{"compound": "ordered Sn0.4Si0.6", "space_group": "Cm", "method": "DFT (r2SCAN)", "calculated Eg [eV]": 0.45}
{"compound": "AlGaAsSb", "space_group": "R3m", "method": "GW (G₀W₀@PBE)", "calculated Eg [eV]": 1.17}
{"compound": "ScTaSe2Te2", "space_group": "P3m1", "system": "+2% uniaxial strain along [11-20]", "method": "PBE+D3(BJ)", "calculated Eg [eV]": 0.00}
{"compound": "AlGa2N3", "space_group": "I-4m2", "experiment": "AlGa2N3 (alloy, P63mc): band gap 4.09 eV (film, photoluminescence peak)", "method": "DFT (PBE)", "calculated Eg [eV]": 2.27}
{"compound": "ordered GeSe0.5Te0.5", "space_group": "R-3m", "method": "SCAN", "calculated Eg [eV]": 0.25}
{"compound": "ZrSSe", "space_group": "P3m1", "system": "constrained to the SnSSe lattice", "experiment": "ZrSSe (P-3m1): band gap 1.46 eV (single crystal, n-type, approximate)", "method": "hybrid DFT (HSE06)", "calculated Eg [eV]": 1.24}
{"compound": "tetragonal HfO2", "system": "ε_biax = -0.75% in the (001) plane", "experiment": "unstrained HfO2 (monoclinic, P21/c): band gap 5.7 eV", "method": "HSE06@PBE", "calculated Eg [eV]": 6.49}
{"compound": "Ge3SnS2Te2", "space_group": "P4/mmm", "system": "at 2 GPa", "method": "DFT (r2SCAN)", "calculated Eg [eV]": 0.00}